Simulation summary

Zr3Nb3Sn2Pb (space group P-62m) / PET-OMat-S (machine-learned potential) / V/N 22 Å³ per atom
CrPt (space group P4/mmm) / MACE-MPA-0 (machine-learned potential) (remark: not the ground state) / V/N 14 Å³ per atom
W2CoPt (space group I4/mmm) / PBEsol / V/N 14 Å³ per atom
CoPtSe4 (space group P2/m, #10) / rVV10 / V/N 20 Å³ per atom
ZrRhAs (space group F-43m) / r2SCAN / V/N 19 Å³ per atom
K2TlAgH4 (space group Imm2) / HSE06 / V/N 19 Å³ per atom
Pb4SnS4Te (space group R3m, #160) / PBEsol / V/N 27 Å³ per atom
ordered Cs0.5K0.5NaTe (space group P-3m1, #164) / PBEsol / V/N 36 Å³ per atom
Au2ZnSiSe4 (space group Pmn21, #31) / PBEsol / V/N 23 Å³ per atom
Ti2CoNiGe2 (space group Pmc21, #26) / r2SCAN+rVV10 / V/N 14 Å³ per atom
SrAgBiSe3 (space group P21/m) / r2SCAN / V/N 28 Å³ per atom
SrMgSn (space group Pnma, #62) / LDA / V/N 28 Å³ per atom; vs measured: volume 29.35 Å³/atom (diffraction)